DFT results

Formula & Space group & Case & Functional & Remark & Theoretical band gap [eV] & measured \\
\hline
Be1 Mg1 S4 & P2_1/c & - & HSE06@PBE & - & 3.0 & - \\
ordered In0.25Ga0.5Al0.25P & Pm & (010) plane strained biaxially by +1.5% & GLLB-SC & - & 1.7 & - \\
Al1 Br4 Cu1 & Cmmm & - & PBE+D3(BJ) & - & 0.4 & Al1 Br4 Cu1 (P-42c): optical gap 4.39 eV (powder, diffuse reflectance onset) \\
CoNiGeSi & Pmm2 & +0.8% uniaxial strain along [001] & PBE & doubtful: it relaxed to a cell whose proportions differ from the given one's by over 8% & 0.0 & - \\
Pt3 Si4 Ti1 & Pm & under an applied pressure of 4.5 GPa & PBE & - & 0.0 & - \\
Mn1 S2 Zn1 & Cm & - & PBEsol+U & - & 2.2 & - \\
Co1 Ni4 Si10 & I4/m & (001) plane strained biaxially by +1% & r2SCAN & - & 0.0 & - \\
Mo2 Re1 S8 V1 & P-6m2 & (0001) plane strained biaxially by +2% & PBE+D3(BJ) & - & 0.0 & - \\
Mg1 O3 Zn2 & P-3m1 & (0001) plane strained biaxially by +3% & GW (G0W0@PBE) & - & 3.1 & Mg1 O3 Zn2 (alloy, P63mc): band gap 3.99 eV (film, optical transmission) \\
Al2 N1 V3 & P4_132 & (001) plane strained biaxially by +3% & LAK & - & 0.0 & - \\
LaAl2Ge2 & P-3m1 & +1.5% biaxial strain in the (0001) plane & PBE & - & 0.0 & unstrained LaAl2Ge2 (P-3m1): band gap 0 eV (a metal, no gap) \\
Pb3 Si1 & R3m & - & LDA & - & 0.0 & - \\
ordered Ga0.5Al0.5N & P3m1 & (0001) plane strained biaxially by +2.25% & LDA & - & 2.4 & - \\
RhCoCu4Al6 & P2/m & - & PBEsol & - & 0.0 & - \\
Hf1 Mo1 N2 & P-3m1 & - & HSE06 & - & 0.0 & - \\
Bi1 Cl1 Te1 & P6_3mc & - & GW (G0W0@LDA) & - & 1.7 & band gap 0.77 eV (an absorption edge that doping may raise slightly, at 5 K, by infrared transmission, on thin flakes) \\